ordered Rb0.5K0.5Cl(11-20) slab (R-3m), 4.5 Å film by PBE0@PBE => calculated E_g 6.52 eV
α-GeTe(11-20) slab, 6.2 Å film by HSE06@PBE => calculated E_g 0.75 eV; vs experimental value: bulk GeTe (R3m): optical gap = 0.8 eV (crystalline, approximate absorption edge, probably Burstein-shifted above the true gap)
CoMnF4, slab cut parallel to the (100) plane, about 10 Å thick ({110} on the underlying tetragonal axes) by PBE+U (remark: not the ground state) => calculated E_g 1.56 eV
ZnMgSSe (P3m1) by PBE0@PBE => calculated E_g 3.38 eV
monoclinic NaOH(010) slab, 10.1 Å film by HSE06 => calculated E_g 3.97 eV
Bi2InTlF8 (Cm) by HSE06@PBE => calculated E_g 4.25 eV
MgO (Fm-3m), (110) surface, 7.5 Å film by HSE06@PBE => calculated E_g 3.46 eV; vs experimental value: bulk MgO (Fm-3m): band gap = 7.8 eV (direct)
AlGa3P3As (Cm) by PBEsol => calculated E_g 1.32 eV
HfV2Si(110) slab (Fm-3m), 6.5 Å film by PBE (remark: doubtful) => calculated E_g 0.00 eV
Zn4SnO5 (I-4) by PBE => calculated E_g 0.98 eV
rock-salt LiH(110) slab, 18.3 Å film by HSE06 => calculated E_g 3.95 eV
high quartz (SiO2) by HSE06@PBE => calculated E_g 7.45 eV; vs experimental value: SiO2 (amorphous, fused silica): band gap = 9.0 eV (298 K)
half-Heusler FeTiSb(110) slab, 6.2 Å film by PBEsol => calculated E_g 0.00 eV
CaSrGe(001) slab (Pnma), 18.4 Å film by HSE06@PBE => calculated E_g 0.42 eV
W2MoGe2Si4 (Fmm2) by r²SCAN+SOC => calculated E_g 0.00 eV
Mo2CoS4 (C2/m), (001) surface, 5.4 Å film by r2SCAN => calculated E_g 0.00 eV
Sb2Te3 (Pnma) by HSE06@PBE (remark: doubtful) => calculated E_g 0.66 eV; vs experimental value: Sb2Te3 (rhombohedral, R-3m): band gap = 0.3 eV
PdK2C2(11-20) slab (P-3m1), 10.4 Å film by WC => calculated E_g 1.14 eV; vs experimental value: PdK2C2 (P-3m1): optical gap = 2.55 eV (at the absorption edge's inflection point, at an unstated temperature, by diffuse reflectance, on a powder)
CrB4(110) slab (Immm), 9.7 Å film by PBE (remark: doubtful) => calculated E_g 0.00 eV
Ge(001) slab (Cmcm), 19.8 Å film, hydrogen-capped by HSE06@PBE (remark: doubtful: the step to a band edge, which was taken from another method's bands, may not hold here) => calculated E_g 0.72 eV
CaZnF4 (Cmmm), (010) surface, 14.1 Å film by GLLB-SC => calculated E_g 8.35 eV
β-GaN(110) slab, 11.2 Å film by BLYP => calculated E_g 1.22 eV; vs experimental value: bulk GaN (zinc blende, F-43m): band gap = 3.28 eV (direct)
TiNbP2 (Imm2), (100) surface, 5.0 Å film by rev-vdW-DF2 => calculated E_g 0.00 eV
MoCrCN(11-20) slab (P-6m2), 5.5 Å film by PBE (remark: doubtful) => calculated E_g 0.00 eV
Bi4Tl2RbCsO8 (C2) by HSE06@PBE => calculated E_g 3.20 eV
wurtzite CdTe(10-10) slab, 8.1 Å film by HSE06@PBE => calculated E_g 2.00 eV; vs experimental value: CdTe (P63mc): band gap = 1.47 eV (film, UV-Vis absorption)
SnGeSi4(010) slab (Imm2), 4.0 Å film, hydrogen-capped by HSE06@PBE => calculated E_g 2.29 eV
TaAl12 (Im-3), (001) surface, 3.8 Å film by PBEsol => calculated E_g 0.00 eV
Fe2SbAsS2 (P21) by GW (G0W0 from PBE) => calculated E_g 1.03 eV
In4P2AsBi (P1) by revPBE => calculated E_g 0.00 eV
Ti2CN (P-3m1) by r2SCAN => calculated E_g 0.00 eV
LaIrSi3 (I4mm), (100) surface, 8.6 Å film by r2SCAN => calculated E_g 0.00 eV; vs experimental value: bulk LaIrSi3 (I4mm): band gap = 0 eV (a metal, no gap)